DFT results

GGA-PBE gives ordered Sc0.5In0.5N (C2/m) an energy of formation of -0.75 eV per atom.
PET-OMAD-S (machine-learned potential) predicts that AsGa2AlSb4 (P-4m2) has an energy of formation of 0.04 eV per atom.
r²SCAN predicts that ordered Hg0.25Zn0.75S (P3m1) has an energy of formation of -0.75 eV per atom.
GGA-PBE predicts that TaSiC2 (Pm) (remark: doubtful: it includes the strain energy of another functional's geometry) has an energy of formation of 0.04 eV per atom.
GGA-PBE predicts that Ta2Nb4Mn6Ni (R-3m) has an energy of formation of -0.12 eV per atom.
MACE-MPA-0 (machine-learned potential) predicts that B2AlP2As (P3m1) has an energy of formation of -0.14 eV per atom.
r²SCAN predicts that SrTi2ZrO6 (P4/mmm) has an energy of formation of -3.05 eV per atom.
SevenNet-0 (machine-learned potential) gives HfTi2Nb2N5 (R3m) an energy of formation of -1.45 eV per atom.
GGA-PBE predicts that NiCuAl2 (P4/mmm) has an energy of formation of -0.45 eV per atom.
PBE+D3(BJ) gives CuAlCl2Br2 (Cm) an energy of formation of -1.04 eV per atom.
r²SCAN predicts that Ca4SbBiO (I4mm) has an energy of formation of -1.80 eV per atom.
GGA-PBE gives MnFePt2 (Pmmm) (remark: not the ground state; doubtful) an energy of formation of -0.27 eV per atom.
r²SCAN gives ordered Si0.5Sn0.5 (P63mc) an energy of formation of 0.16 eV per atom.
RPBE+D3 gives boron monophosphide (R-3m) an energy of formation of -0.39 eV per atom. Measurements on BP (F-43m) find a formation enthalpy of -115 kJ/mol (give or take 0.024, from β-rhombohedral boron and white phosphorus, at 298 K, by fluorine combustion calorimetry).
DFT-LDA predicts that ordered Sn0.1Si0.4Ge0.5 (I-4m2) has an energy of formation of 0.06 eV per atom.
GGA-PBEsol predicts that Ga2AlBSb4 (Cm) has an energy of formation of 0.10 eV per atom.